CsCdCl$_{3}$ (R-3m, #166)
functional: PBEsol
theoretical band-gap energy: 2.95 eV
experiment: CsCdCl3 (P63/mmc): optical gap 4.75 eV (optical absorption)

BaSr2Ru3O9 (P4/mmm)
functional: optB88-vdW
theoretical band-gap energy: 0.00 eV

ordered Cd$_{0.5}$Zn$_{0.5}$Te (P3m1, #156), (0001) in-plane biaxial strain of +0.8%
functional: PBE+D3(BJ)
theoretical band-gap energy: 0.89 eV

beta-CuSe, +2.25% [001] uniaxial strain, lateral dimensions fixed
functional: MS2
theoretical band-gap energy: 0.00 eV